We ran DFT (r2SCAN) on LiLaNi (Pnma) and found that its ρ is 5.52 g cm⁻³, its cohesive energy (E_coh) is 3.50 eV/atom and its electronic density of states at the Fermi level N(EF) is 0.61 per eV per atom.

We ran DFT (r2SCAN) on the point defect H_i in Li3Au28Zn18In7 (R3, no. 146) and found that its binding energy (BE) of one additional H atom is -0.63 eV, its partial atomic volume of a single added H atom is 7.9 Å^3 and its change in the cell's net magnetic moment due to a single hydrogen interstitial is 0.00 μ_B.

We ran DFT (r2SCAN) on a neutral N vacancy in Gd2MnN3 (Immm) and found that its change in total supercell magnetisation on introducing a vacancy is 0.97 μ_B.

When SbO(AsO4) (P212121) is calculated with r2SCAN+rVV10, the net magnetization is 0.00 μ_B/atom.

Measurements on HfO2 (P21/c) find a volume of 11.53 Å³/atom (diffraction). We ran hybrid DFT (HSE06) on HfO2 (hafnium(IV) oxide) (Pbcn, no. 60) and found that its volume per atom is 12.3 Å3/atom.

When CaMgAl2Si2N6 (P21, no. 4) is calculated with TASK, the calculated difference between the minimum direct gap and the fundamental gap with the TASK functional is 0.06 eV.

As measured, AuI (P42/ncm) has a formation enthalpy of 0.2 kcal/mol (298 K). We ran DFT (r2SCAN) on AuI (P3221) and found that its formation energy per atom is -0.02 eV/atom.

We ran HSEsol on Ba16CuAl6TaSb8S40 (Cm, no. 8) and found that its calculated band gap with SOC is 1.69 eV, its ρ is 4.20 g cm⁻³ and its E_compound − E_competing phases is 33 meV atom⁻¹.

We ran DFT (r2SCAN) on Na2CdO2 (I4/mmm, no. 139) and found that its bulk modulus K is 50 GPa.

We ran DFT-PBEsol on TbCrSi(001) surface (P4/nmm, no. 129) and found that its vacuum work function is 2.83 eV.

We ran hybrid DFT (HSE06) on Si3SbBr (P3m1, no. 156) and found that its calculated electronic band gap is 1.47 eV.

We ran DFT (r2SCAN) on the (11-21) surface of Ta7N9 (P321) and found that its specific surface energy is 2.10 J/m².

When the (11-1) surface of Ca10As2S7 (P21/c) is calculated with DFT (r2SCAN) (remark: may be polar), the specific surface energy is 0.66 J/m².

When CaCu2SiS4(001) surface (I-42m, no. 121) is calculated with DFT (r2SCAN) (remark: may be polar), the specific surface energy is 1.05 J/m².

When Sr2Cd2P2Se (R-3m) is calculated with DFT (r2SCAN), the formation energy per atom is -1.22 eV/atom.

When GeSi7C8 (P63mc, no. 186) is calculated with hybrid DFT (HSE06), the calculated electronic band gap is 3.06 eV.

When TaCo5(120) surface (Pmmn, no. 59) is calculated with DFT (r2SCAN), the specific surface energy is 2.63 J/m².

We ran DFT (r2SCAN) on ReCoNi12Zn2 (P4/mmm, no. 123) and found that its bulk modulus K is 222 GPa.

We ran DFT (r2SCAN) on Be4Si3BC3N(10-17) surface (R3m, no. 160) (remark: may be polar) and found that its specific surface energy is 2.46 J/m².

When LuGaO3 (R3c, no. 161) is calculated with DFT (r2SCAN), the volume per atom is 11.2 Å3/atom.

We ran r2SCAN+rVV10 on KZr2OTe2 (P4/mmm, no. 123) and found that its volume per atom is 26.2 Å3/atom.

When Ir2Mo3O12 (R-3c, no. 167) is calculated with hybrid DFT (HSE06), the volume per atom is 17.4 Å3/atom.

We ran DFT (r2SCAN) on Mg3Ag5 (Cmmm, no. 65) and found that its formation energy per atom is -0.15 eV/atom.

When the (110) surface of Rb2NiTe2 (C2/m) (no spin) is calculated with r2SCAN+rVV10, the specific surface energy is 0.31 J/m².

When Fe3Al3Si2(10-1) surface (P-1, no. 2) is calculated with DFT (r2SCAN) (remark: on (10−1), N next to Al, H to Al and Fe), the final-state energy for NH3 dissociation onto adjacent sites (r2SCAN) is -1.48 eV.

We ran DFT (r2SCAN) on MgPdHg2 (Fm-3m) and found that its net magnetization is 0.00 μ_B/atom.

We ran DFT (r2SCAN) on TlBe31AsTe31 (P1) and found that its formation energy per atom is -0.43 eV/atom.

When the (210) surface of PdSn2 (Cmce) is calculated with DFT (r2SCAN), the vacuum work function is 4.39 eV.

When CsNO3 (P31) is measured, the formation enthalpy is -506.1 kJ/mol, or -1.049 eV/atom (298.15 K, National Bureau of Standards evaluation of thermochemical measurements). We ran r2SCAN+rVV10 on CsNO3 (caesium nitrate) (Pnma, no. 62) and found that its formation energy per atom is -1.12 eV/atom.

We ran optB86b-vdW on B3S3F3 (P63/m, no. 176) and found that its net magnetization is 0.00 μ_B/atom.

When La2IrSi3 (P6/mmm, no. 191) is calculated with r2SCAN+rVV10, the volume per atom is 21.5 Å3/atom.

We ran DFT (r2SCAN) on Cs6K6Ge8Ta6Si4O45 (P1, no. 1) and found that its volume per atom is 15.8 Å3/atom.